First-principles data

Within r2SCAN, Ga2Al3As4Sb [Imm2] is found to have a longitudinal speed of sound in a polycrystal of 5.337 km/s, a transverse speed of sound in a polycrystal of 3.085 km/s and an elastic Debye temperature of 353.2 K.
Ta5Nb3 [Im-3m] was studied in PET-OMat-S (machine-learned potential), where its longitudinal speed of sound in a polycrystal equals 3.956 km/s, its transverse speed of sound in a polycrystal equals 1.329 km/s and its elastic Debye temperature equals 170.8 K.
NbMoRuCo [F-43m] was studied in PET-OMat-S (machine-learned potential), where its longitudinal speed of sound in a polycrystal equals 5.173 km/s, its transverse speed of sound in a polycrystal equals 2.301 km/s and its elastic Debye temperature equals 315.2 K.
TaRh [P2<sub>1</sub>/m] was studied in PBEsol, where its longitudinal speed of sound in a polycrystal equals 4.896 km/s, its transverse speed of sound in a polycrystal equals 2.367 km/s and its elastic Debye temperature equals 317.4 K.
Within SevenNet-0 (machine-learned potential), TiRhCoCd [F-43m] is found to have a longitudinal speed of sound in a polycrystal of 4.470 km/s, a transverse speed of sound in a polycrystal of 1.547 km/s and an elastic Debye temperature of 212.8 K.
Within r2SCAN, Hf2CrNi [P4/mmm] (on the lattice of Hf2CrPt) is found to have a longitudinal speed of sound in a polycrystal of 3.822 km/s, a transverse speed of sound in a polycrystal of 1.933 km/s and an elastic Debye temperature of 249.6 K.
Within SevenNet-l3i5 (machine-learned potential), TlYbF<sub>3</sub> [Pm-3m] is found to have a longitudinal speed of sound in a polycrystal of 3.415 km/s, a transverse speed of sound in a polycrystal of 1.903 km/s and an elastic Debye temperature of 242.0 K.
Zr15Ru [Pm-3m] was studied in PET-OMat-S (machine-learned potential), where its longitudinal speed of sound in a polycrystal equals 4.064 km/s, its transverse speed of sound in a polycrystal equals 1.778 km/s and its elastic Debye temperature equals 212.1 K.
Within PET-OMat-S (machine-learned potential), HfFe<sub>4</sub>Ag [F-43m] is found to have a longitudinal speed of sound in a polycrystal of 4.614 km/s, a transverse speed of sound in a polycrystal of 2.796 km/s and an elastic Debye temperature of 384.3 K.
Within EAM (force field), half-Heusler ZrPdPb [F-43m] is found to have a longitudinal speed of sound in a polycrystal of 3.358 km/s, a transverse speed of sound in a polycrystal of 1.048 km/s and an elastic Debye temperature of 120.2 K.
Within rev-vdW-DF2, Ge<sub>2</sub>SeTe [Cm] is found to have a longitudinal speed of sound in a polycrystal of 2.935 km/s, a transverse speed of sound in a polycrystal of 1.667 km/s and an elastic Debye temperature of 186.4 K.
Within MACE-MPA-0 (machine-learned potential), Ni<sub>2</sub>GaS<sub>4</sub> [Fd-3m] is found to have a longitudinal speed of sound in a polycrystal of 5.516 km/s, a transverse speed of sound in a polycrystal of 2.805 km/s and an elastic Debye temperature of 364.1 K.
Nb<sub>6</sub>PdGa [Pm-3] was studied in PET-OMat-S (machine-learned potential), where its longitudinal speed of sound in a polycrystal equals 5.053 km/s, its transverse speed of sound in a polycrystal equals 2.399 km/s and its elastic Debye temperature equals 309.1 K.
Within MACE-MPA-0 (machine-learned potential), Heusler TiRu2Al [Fm-3m] is found to have a longitudinal speed of sound in a polycrystal of 6.475 km/s, a transverse speed of sound in a polycrystal of 3.599 km/s and an elastic Debye temperature of 492.3 K.
Within PBEsol, FeRhAl<sub>2</sub> [P4/mmm] is found to have a longitudinal speed of sound in a polycrystal of 7.068 km/s, a transverse speed of sound in a polycrystal of 4.052 km/s and an elastic Debye temperature of 580.9 K.
Mo4CoGaS8 [F-43m] was studied in MACE-MPA-0 (machine-learned potential), where its longitudinal speed of sound in a polycrystal equals 6.211 km/s, its transverse speed of sound in a polycrystal equals 2.983 km/s and its elastic Debye temperature equals 387.5 K.
Within PET-OMat-S (machine-learned potential), PdAl<sub>2</sub> [Fm-3m] is found to have a longitudinal speed of sound in a polycrystal of 5.191 km/s, a transverse speed of sound in a polycrystal of 2.056 km/s and an elastic Debye temperature of 267.2 K.
Within PET-OMAD-S (machine-learned potential), Ag<sub>3</sub>VTe<sub>4</sub> [P-43m] is found to have a longitudinal speed of sound in a polycrystal of 1.848 km/s, a transverse speed of sound in a polycrystal of 0.859 km/s and an elastic Debye temperature of 90.74 K.
Pd [Fm-3m] was studied in MACE-MPA-0 (machine-learned potential), where its longitudinal speed of sound in a polycrystal equals 4.214 km/s, its transverse speed of sound in a polycrystal equals 2.016 km/s and its elastic Debye temperature equals 270.6 K. Measurements on it find a longitudinal speed of sound of 4540 m/s (fcc, 293 K), a transverse speed of sound of 1900 m/s (fcc) and a Debye temperature of 274 K (compiled low-temperature limit).
Within SevenNet-0 (machine-learned potential), Sc<sub>3</sub>Al [Pm-3m] (lattice parameters set to Sc<sub>3</sub>Sn values) is found to have a longitudinal speed of sound in a polycrystal of 4.887 km/s, a transverse speed of sound in a polycrystal of 2.225 km/s and an elastic Debye temperature of 262.4 K.
Within MACE-MPA-0 (machine-learned potential), Ti6RhPd [Pm-3] is found to have a longitudinal speed of sound in a polycrystal of 5.407 km/s, a transverse speed of sound in a polycrystal of 2.307 km/s and an elastic Debye temperature of 309.2 K.
W<sub>6</sub>PtAl [Pm-3] was studied in PBEsol, where its longitudinal speed of sound in a polycrystal equals 5.280 km/s, its transverse speed of sound in a polycrystal equals 2.888 km/s and its elastic Debye temperature equals 385.5 K.
RhNi<sub>4</sub> [I4/mmm] was studied in rVV10, where its longitudinal speed of sound in a polycrystal equals 5.849 km/s, its transverse speed of sound in a polycrystal equals 3.156 km/s and its elastic Debye temperature equals 459.4 K.
RhLi7 [Fm-3m] was studied in MACE-MPA-0 (machine-learned potential), where its longitudinal speed of sound in a polycrystal equals 4.505 km/s, its transverse speed of sound in a polycrystal equals 2.192 km/s and its elastic Debye temperature equals 292.1 K.